[DFT-r2SCAN] Ti5Ge in Cmmm, #65, (0 1 0)-oriented surface, slab thickness = 12.7 Å: density of states N(E) averaged over approximately E_F ± 0.2 eV = 1.472 states/eV per atom
[DFT-r2SCAN] Nb3W3Mo2 in Immm, #71: density of states N(E) averaged over approximately E_F ± 0.2 eV = 0.461 states/eV per atom
[DFT (LDA)] IrRh2Zn in I4/mmm, (100) surface, 7.6 Å film: density of states N(E) averaged over approximately E_F ± 0.2 eV = 1.157 states/eV per atom
[DFT-HSE06] V7Sn in I4/mmm, (100) surface, 10.6 Å film: density of states N(E) averaged over approximately E_F ± 0.2 eV = 0.781 states/eV per atom
[DFT-r2SCAN] SrCoSi in P4/nmm, #129, (1 0 0)-oriented surface, slab thickness = 9.7 Å: density of states N(E) averaged over approximately E_F ± 0.2 eV = 0.793 states/eV per atom
[PBEsol+D3(BJ)] In3Se2S2 in C2/m, #12: density of states N(E) averaged over approximately E_F ± 0.2 eV = 0.195 states/eV per atom
[DFT-r2SCAN] RhPtCu2 in R3m, (11-20) surface, 8.0 Å film (remark: doubtful): density of states N(E) averaged over approximately E_F ± 0.2 eV = 1.185 states/eV per atom
[HSE12s] Ti3AgTe6 in R-3, #148, (11-20)-oriented surface, slab thickness = 9.8 Å: density of states N(E) averaged over approximately E_F ± 0.2 eV = 0.287 states/eV per atom
[DFT-HSE06] HfRuSi in Pnma, #62, (0 1 0)-oriented surface, slab thickness = 6.1 Å: density of states N(E) averaged over approximately E_F ± 0.2 eV = 0.428 states/eV per atom
[DFT-r2SCAN] CaPdCuGa in R3m, (11-20) surface, 8.6 Å film (remark: doubtful): density of states N(E) averaged over approximately E_F ± 0.2 eV = 0.450 states/eV per atom
[AM05] SrMgZnGe2 in I-4m2: density of states N(E) averaged over approximately E_F ± 0.2 eV = 0.312 states/eV per atom
[HISS+SOC] LaSc2Al2 in P4/mbm, (100) surface, 4.3 Å film: density of states N(E) averaged over approximately E_F ± 0.2 eV = 0.916 states/eV per atom
[DFT-r2SCAN] V2O3 in R-3, #148 (remark: doubtful: it relaxed to a cell whose proportions differ from the given one's by over 8%): density of states N(E) averaged over approximately E_F ± 0.2 eV = 0.366 states/eV per atom, DOS spin polarization near E_F = 100 %, largest on-site spin moment = 1.813 Bohr magnetons; vs observed: V2O3 (C2/c): ordered moment 1.2 μB (for V, neutron diffraction)
[DFT-PBEsol] CuSe2, (10-10)-oriented film, thickness of about 10 Å, with substitution of the outermost Se by Te: density of states N(E) averaged over approximately E_F ± 0.2 eV = 0.506 states/eV per atom
[BEEF-vdW] Ti4Nb4Zn in I4/mmm, #139, (1 0 0)-oriented surface, slab thickness = 9.4 Å: density of states N(E) averaged over approximately E_F ± 0.2 eV = 1.370 states/eV per atom
[mBEEF] LaY4Ag in P4/mmm, #123: density of states N(E) averaged over approximately E_F ± 0.2 eV = 1.616 states/eV per atom
[DFT-r2SCAN] VCr2Pt8 in Immm, (001) surface, 17.3 Å film: density of states N(E) averaged over approximately E_F ± 0.2 eV = 0.667 states/eV per atom, DOS spin polarization near E_F = 34.39 %, largest on-site spin moment = 3.390 Bohr magnetons
[DFT-HSE06] ScRu2Ga2 in P4/mbm, #127, (1 0 0)-oriented surface, slab thickness = 14.1 Å: density of states N(E) averaged over approximately E_F ± 0.2 eV = 0.275 states/eV per atom
[r2SCAN+SOC] Sc3Hf2ZrN6 in C2/m, #12, (0 1 0)-oriented surface, slab thickness = 9.5 Å: density of states N(E) averaged over approximately E_F ± 0.2 eV = 0.475 states/eV per atom
[EV93] Ir2Rh in I4/mmm, (100) surface, 6.7 Å film: density of states N(E) averaged over approximately E_F ± 0.2 eV = 1.613 states/eV per atom
[DFT-HSE06] NbVMo2 in Fm-3m, (110) surface, 4.4 Å film: density of states N(E) averaged over approximately E_F ± 0.2 eV = 0.806 states/eV per atom
[SCAN+rVV10] BaSc2As2 in I4/mmm, #139: density of states N(E) averaged over approximately E_F ± 0.2 eV = 0.943 states/eV per atom
[DFT-r2SCAN] Cu2Al in P-3m1, (10-10) surface, 10.7 Å film: density of states N(E) averaged over approximately E_F ± 0.2 eV = 0.319 states/eV per atom
[vdW-DF3-opt1] ScHf2Zn9, (100)-oriented film, film thickness ~8 Å, plane indexed on the ordered lattice: density of states N(E) averaged over approximately E_F ± 0.2 eV = 0.631 states/eV per atom
[DFT-HSE06] CaPdPtGe2 in I-4m2, (100) surface, 4.3 Å film: density of states N(E) averaged over approximately E_F ± 0.2 eV = 0.491 states/eV per atom
[r2SCAN+D3(BJ)] SrAu2Zn2 in I4/mmm, #139, (1 0 0)-oriented surface, slab thickness = 8.4 Å (remark: doubtful): density of states N(E) averaged over approximately E_F ± 0.2 eV = 0.418 states/eV per atom
[DFT-PBEsol] ZrNi3Ge2 in P63/mmc, #194, (10-10)-oriented surface, slab thickness = 10.3 Å: density of states N(E) averaged over approximately E_F ± 0.2 eV = 0.738 states/eV per atom
[r2SCAN+rVV10] Ag3Cu7 in P4/mmm, #123: density of states N(E) averaged over approximately E_F ± 0.2 eV = 0.305 states/eV per atom
[DFT-r2SCAN] PuOF in P4/nmm (remark: doubtful): density of states N(E) averaged over approximately E_F ± 0.2 eV = 1.431 states/eV per atom, DOS spin polarization near E_F = 100 %
[rMS-RPBEl] Pd3Sb2 in Ibam, #72: density of states N(E) averaged over approximately E_F ± 0.2 eV = 0.395 states/eV per atom
[DFT-r2SCAN] CeSi2 in I41/amd, #141, (1 1 0)-oriented surface, slab thickness = 8.6 Å (remark: doubtful: the average over energy may be far from the value at the Fermi level itself, and can even change the other way): density of states N(E) averaged over approximately E_F ± 0.2 eV = 1.676 states/eV per atom
[DFT-HSE06] β-Nb2C, (10-10)-oriented surface, slab thickness = 15.6 Å: density of states N(E) averaged over approximately E_F ± 0.2 eV = 0.358 states/eV per atom